{"compound": "Zn2TeSe", "space_group": "P-4m2", "system": "S substituting for Te, 1 in 8", "method": "HSE06@PBE", "calculated widest gap near the Fermi level [eV]": 1.724, "calculated gap between filled and empty levels [eV]": 1.724, "experimental value": "undoped ZnSe0.5Te0.5 (alloy, F-43m): band gap 2.12 eV"}
{"compound": "ordered W₀.₇₅Mo₀.₂₅Se₂", "space_group": "#44", "system": "neutral Se monovacancy (site 4 of 4), 24-atom host supercell", "method": "DFT-LDA", "calculated widest gap near the Fermi level [eV]": 0.309, "calculated gap between filled and empty levels [eV]": 0.309}
{"compound": "hexagonal GaS", "method": "rev-vdW-DF2", "calculated widest gap near the Fermi level [eV]": 1.549, "calculated gap between filled and empty levels [eV]": 1.549, "experimental value": "band gap 2.5 eV"}
{"compound": "LiTl2InF6", "space_group": "Fm-3m", "method": "GGA-PBE", "calculated widest gap near the Fermi level [eV]": 4.045, "calculated gap between filled and empty levels [eV]": 4.045}
{"compound": "Cl₆GaTi", "system": "neutral antisite Cl on the Ga sublattice in a sheet, 32-atom host supercell", "method": "r²SCAN", "remark": "doubtful: the cell isn't fully relaxed", "calculated widest gap near the Fermi level [eV]": 0.771, "calculated gap between filled and empty levels [eV]": 0.000}
{"compound": "FeSi-type GeRu", "system": "Ge-site Si, 1 out of 16", "method": "HSE06@PBE", "calculated widest gap near the Fermi level [eV]": 0.563, "calculated gap between filled and empty levels [eV]": 0.563, "experimental value": "undoped GeRu (B20 cubic, P213): band gap 0.15 eV (ceramic, electrical resistivity)"}
{"compound": "ordered Cd₀.₅Zn₀.₅S", "space_group": "#115", "system": "Cd-site Ga, 1 out of 8", "method": "GGA-PBE", "calculated widest gap near the Fermi level [eV]": 1.213, "calculated gap between filled and empty levels [eV]": 0.000}
{"compound": "2H-Se₂W", "space_group": "#194", "method": "HSEsol", "calculated widest gap near the Fermi level [eV]": 1.382, "calculated gap between filled and empty levels [eV]": 1.382, "experimental value": "band gap 1.2 eV (2H)"}